DFT results

DFT-r2SCAN run on orthorhombic Fe2Co (Cmmm) finished: dν/dP of the highest-wavenumber mode = 3.3 cm-1/GPa, Grueneisen coefficient of the highest-lying vibrational mode = 2.06, smallest Gruneisen parameter of phonon modes at 50 cm-1 and above = 1.17, B = 198 GPa
DFT-r2SCAN run on Ba2Cu(OH)6 (P21/c) finished: dν/dP of the highest-wavenumber mode = -8.0 cm-1/GPa, Grueneisen coefficient of the highest-lying vibrational mode = -0.11, smallest Gruneisen parameter of phonon modes at 50 cm-1 and above = -0.24, B = 51 GPa
DFT-r2SCAN run on orthorhombic BaNi2Ge (Pmmn) finished: dν/dP of the highest-wavenumber mode = 6.0 cm-1/GPa, Grueneisen coefficient of the highest-lying vibrational mode = 1.34, smallest Gruneisen parameter of phonon modes at 50 cm-1 and above = 0.5, B = 64 GPa
DFT-r2SCAN run on scheelite-type BaMoO4 finished: dν/dP of the highest-wavenumber mode = 3.8 cm-1/GPa, Grueneisen coefficient of the highest-lying vibrational mode = 0.26, smallest Gruneisen parameter of phonon modes at 50 cm-1 and above = -0.38, B = 63 GPa [measured: bulk modulus = 56 GPa (scheelite, high-pressure synchrotron powder X-ray diffraction)]
DFT-r2SCAN run on SrMg2Ga2N4 (Cm) finished: dν/dP of the highest-wavenumber mode = 7.4 cm-1/GPa, Grueneisen coefficient of the highest-lying vibrational mode = 1.32, smallest Gruneisen parameter of phonon modes at 50 cm-1 and above = 0.2, B = 129 GPa
DFT-r2SCAN run on hexagonal Gd3ZnAlS7 (P6_3) finished: dν/dP of the highest-wavenumber mode = 8.4 cm-1/GPa, Grueneisen coefficient of the highest-lying vibrational mode = 1.03, smallest Gruneisen parameter of phonon modes at 50 cm-1 and above = -0.09, B = 57 GPa
DFT-r2SCAN run on trigonal Li3SmSb2 (P-3m1) finished: dν/dP of the highest-wavenumber mode = 10.9 cm-1/GPa, Grueneisen coefficient of the highest-lying vibrational mode = 1.28, smallest Gruneisen parameter of phonon modes at 50 cm-1 and above = 1.0, B = 45 GPa
DFT-r2SCAN run on low-temperature LaIr2Si2 finished: dν/dP of the highest-wavenumber mode = 4.2 cm-1/GPa, Grueneisen coefficient of the highest-lying vibrational mode = 1.51, smallest Gruneisen parameter of phonon modes at 50 cm-1 and above = 0.8, B = 149 GPa
DFT-r2SCAN run on Ru3Sn7 (Im-3m) finished: dν/dP of the highest-wavenumber mode = 4.3 cm-1/GPa, Grueneisen coefficient of the highest-lying vibrational mode = 2.22, smallest Gruneisen parameter of phonon modes at 50 cm-1 and above = 0.7, B = 120 GPa [measured: bulk modulus = 118.1 GPa (powder, synchrotron X-ray diffraction in a diamond anvil cell below 8 GPa)]
DFT-r2SCAN run on orthorhombic HfNiSi (Pnma) finished: dν/dP of the highest-wavenumber mode = 3.5 cm-1/GPa, Grueneisen coefficient of the highest-lying vibrational mode = 1.57, smallest Gruneisen parameter of phonon modes at 50 cm-1 and above = 1.3, B = 183 GPa
r²SCAN+rVV10 run on BaSrMgAsP (Cmc21) finished: dν/dP of the highest-wavenumber mode = 9.6 cm-1/GPa, Grueneisen coefficient of the highest-lying vibrational mode = 1.36, smallest Gruneisen parameter of phonon modes at 50 cm-1 and above = 0.3, B = 43 GPa
DFT-r2SCAN run on hexagonal Fe6Si2B (P-62m) finished: dν/dP of the highest-wavenumber mode = 4.5 cm-1/GPa, Grueneisen coefficient of the highest-lying vibrational mode = 1.52, smallest Gruneisen parameter of phonon modes at 50 cm-1 and above = 1.2, B = 208 GPa
r²SCAN+rVV10 run on orthorhombic antiperovskite Sr3SiO finished: dν/dP of the highest-wavenumber mode = 9.6 cm-1/GPa, Grueneisen coefficient of the highest-lying vibrational mode = 1.33, smallest Gruneisen parameter of phonon modes at 50 cm-1 and above = -0.2, B = 52 GPa
r²SCAN+U run on CaCrP2O7 (P-1) finished: dν/dP of the highest-wavenumber mode = 5.8 cm-1/GPa, Grueneisen coefficient of the highest-lying vibrational mode = 0.29, B = 60 GPa
DFT-r2SCAN run on cubic Co2TiSi (Fm-3m) finished: dν/dP of the highest-wavenumber mode = 2.9 cm-1/GPa, Grueneisen coefficient of the highest-lying vibrational mode = 1.95, smallest Gruneisen parameter of phonon modes at 50 cm-1 and above = 1.76, B = 217 GPa
DFT-r2SCAN run on Ti2Rh6B (Fm-3m) finished: dν/dP of the highest-wavenumber mode = 4.2 cm-1/GPa, Grueneisen coefficient of the highest-lying vibrational mode = 1.57, smallest Gruneisen parameter of phonon modes at 50 cm-1 and above = 1.57, B = 251 GPa
DFT-r2SCAN run on h-TiAl2 finished: dν/dP of the highest-wavenumber mode = 4.9 cm-1/GPa, Grueneisen coefficient of the highest-lying vibrational mode = 1.59, smallest Gruneisen parameter of phonon modes at 50 cm-1 and above = 1.34, B = 118 GPa
DFT-r2SCAN run on hexagonal V3GaC2 (P6_3/mmc) finished: dν/dP of the highest-wavenumber mode = 2.6 cm-1/GPa, Grueneisen coefficient of the highest-lying vibrational mode = 0.81, smallest Gruneisen parameter of phonon modes at 50 cm-1 and above = 0.78, B = 215 GPa
DFT-r2SCAN run on hexagonal Laves phase YRu2 (remark: In frozen waves, with the same functional and other k-points, the mode nearest to the one at 4i cm⁻¹ lies at 15, so that frequency is doubtful) finished: dν/dP of the highest-wavenumber mode = 3.8 cm-1/GPa, Grueneisen coefficient of the highest-lying vibrational mode = 2.70, smallest Gruneisen parameter of phonon modes at 50 cm-1 and above = -0.5, B = 176 GPa
r²SCAN+U run on SrMnO3 (C2221) finished: dν/dP of the highest-wavenumber mode = 9.3 cm-1/GPa, Grueneisen coefficient of the highest-lying vibrational mode = 1.57, smallest Gruneisen parameter of phonon modes at 50 cm-1 and above = -2.2, B = 138 GPa [measured: SrMnO3 (4-layer polytype, P63/mmc): bulk modulus = 115.6 GPa (powder, synchrotron XRD in diamond anvil cell)]
DFT-r2SCAN run on rhombohedral AgAsS2 (R-3) finished: dν/dP of the highest-wavenumber mode = 0.8 cm-1/GPa, Grueneisen coefficient of the highest-lying vibrational mode = 0.06, smallest Gruneisen parameter of phonon modes at 50 cm-1 and above = -0.04, B = 28 GPa
DFT-r2SCAN run on tetragonal Ca2ZnN2 (I4/mmm) finished: dν/dP of the highest-wavenumber mode = 5.2 cm-1/GPa, Grueneisen coefficient of the highest-lying vibrational mode = 0.66, smallest Gruneisen parameter of phonon modes at 50 cm-1 and above = -0.31, B = 87 GPa
DFT-r2SCAN run on monoclinic NiPtSi2 (P2_1/m) finished: dν/dP of the highest-wavenumber mode = 3.1 cm-1/GPa, Grueneisen coefficient of the highest-lying vibrational mode = 1.40, smallest Gruneisen parameter of phonon modes at 50 cm-1 and above = 1.4, B = 187 GPa
DFT-r2SCAN run on Gd3YO6 (R-3) finished: dν/dP of the highest-wavenumber mode = 5.1 cm-1/GPa, Grueneisen coefficient of the highest-lying vibrational mode = 1.20, smallest Gruneisen parameter of phonon modes at 50 cm-1 and above = -0.8, B = 142 GPa
DFT-r2SCAN run on CsCl-type HfPt finished: dν/dP of the highest-wavenumber mode = 2.2 cm-1/GPa, Grueneisen coefficient of the highest-lying vibrational mode = 4.10, smallest Gruneisen parameter of phonon modes at 50 cm-1 and above = 4.1, B = 192 GPa
DFT-r2SCAN run on NiAs-type IrSn finished: dν/dP of the highest-wavenumber mode = 2.7 cm-1/GPa, Grueneisen coefficient of the highest-lying vibrational mode = 2.66, smallest Gruneisen parameter of phonon modes at 50 cm-1 and above = 1.9, B = 170 GPa
DFT-r2SCAN run on tetragonal LaRu2Al2B (P4/mmm) finished: dν/dP of the highest-wavenumber mode = 6.7 cm-1/GPa, Grueneisen coefficient of the highest-lying vibrational mode = 1.65, smallest Gruneisen parameter of phonon modes at 50 cm-1 and above = 0.99, B = 134 GPa
r²SCAN+rVV10 run on hexagonal Cs3In2Br9 (P6_3/mmc) finished: dν/dP of the highest-wavenumber mode = 8.3 cm-1/GPa, Grueneisen coefficient of the highest-lying vibrational mode = 0.59, smallest Gruneisen parameter of phonon modes at 50 cm-1 and above = 0.4, B = 15 GPa
DFT-r2SCAN run on orthorhombic La2Ti2O7 (Cmc2_1) finished: dν/dP of the highest-wavenumber mode = 0.4 cm-1/GPa, Grueneisen coefficient of the highest-lying vibrational mode = 0.06, B = 133 GPa
DFT-r2SCAN run on monoclinic Sr2B2O5 (P2_1/c) finished: dν/dP of the highest-wavenumber mode = 7.4 cm-1/GPa, Grueneisen coefficient of the highest-lying vibrational mode = 0.39, smallest Gruneisen parameter of phonon modes at 50 cm-1 and above = -0.4, B = 73 GPa
DFT-r2SCAN run on FeSi (Pm-3m) finished: dν/dP of the highest-wavenumber mode = 3.2 cm-1/GPa, Grueneisen coefficient of the highest-lying vibrational mode = 2.55, smallest Gruneisen parameter of phonon modes at 50 cm-1 and above = 2.55, B = 268 GPa [measured: bulk modulus = 225 GPa (powder, experimental equation of state to 67 GPa)]
DFT-r2SCAN run on hexagonal Ba3(BO3)(PO4) (P6_3mc) finished: dν/dP of the highest-wavenumber mode = 8.1 cm-1/GPa, Grueneisen coefficient of the highest-lying vibrational mode = 0.47, smallest Gruneisen parameter of phonon modes at 50 cm-1 and above = -0.03, B = 69 GPa